First-principles data

Q: What does r²SCAN+D3(BJ) give for C16H12O2 (P21)?
A: The average volume per atom is 9.5 Å3/atom.

Task: estimate the r2SCAN meta-GGA result for Y2ScGaN4 (Pmmm).
Answer: average volume per atom 12.9 Å3/atom

Task: estimate the r²SCAN+rVV10 result for Al5Co2Ti (P2/m, No. 10).
Answer: average volume per atom 13.6 Å3/atom

Q: What does SevenNet-l3i5 (machine-learned potential) give for Cu4Ag3Sn3 (P3m1) (-4.5% biaxial strain in the (0001) plane)?
A: The average volume per atom is 18.7 Å3/atom.

Q: What does r2SCAN meta-GGA give for Ge5Si3 (R3m, No. 160) (biaxially strained by +3% in the (0001) plane)?
A: The average volume per atom is 22.8 Å3/atom.

Task: estimate the GGA-PBEsol result for BrHOSr (P6_3mc, No. 186).
Answer: average volume per atom 19.6 Å3/atom

Q: What does PET-MAD-S 1.6 (machine-learned potential) give for Y4CoNi3Sn2 (Cm) (-1.5% biaxial strain in the (010) plane)?
A: The average volume per atom is 20.1 Å3/atom.

Task: estimate the GGA-PBEsol result for Au8InSn2 (C2/m, No. 12) (biaxially strained by -2.25% in the (001) plane).
Answer: average volume per atom 18.6 Å3/atom

Q: What does r2SCAN meta-GGA give for NbSb (P2_13, No. 198)?
A: The average volume per atom is 20.1 Å3/atom.

Task: estimate the r2SCAN meta-GGA result for Be2S5Zn3 (R3m, No. 160) (at p = 2.5 GPa).
Answer: average volume per atom 17.0 Å3/atom

Q: What does r2SCAN meta-GGA give for Ni3Pt4RuSi4 (Pm, No. 6)?
A: The average volume per atom is 12.9 Å3/atom.

Task: estimate the HSE06 hybrid DFT result for GeHfO3 (Pm-3m, No. 221) (at p = 3 GPa).
Answer: average volume per atom 13.3 Å3/atom

Q: What does r²SCAN+D3(BJ) give for C6H14N4O4Se2 (P-1, No. 2)?
A: The average volume per atom is 10.5 Å3/atom.

Q: What does PET-MAD-S 1.6+D3(BJ) (machine-learned potential) give for arsenic trisulfide (P2_1/m, No. 11)?
A: The average volume per atom is 22.2 Å3/atom.
Experimentally, As2S3 (P21/c) has a volume of 23.14 Å³/atom (diffraction).

Task: estimate the PET-OMat-S (machine-learned potential) result for As3Pd4Sr2 (I-4m2, No. 119).
Answer: average volume per atom 21.3 Å3/atom

Q: What does GGA-PBEsol give for F6MgMnRb2 (Fm-3m, No. 225) (AFM, alternating (111) planes)?
A: The average volume per atom is 14.1 Å3/atom.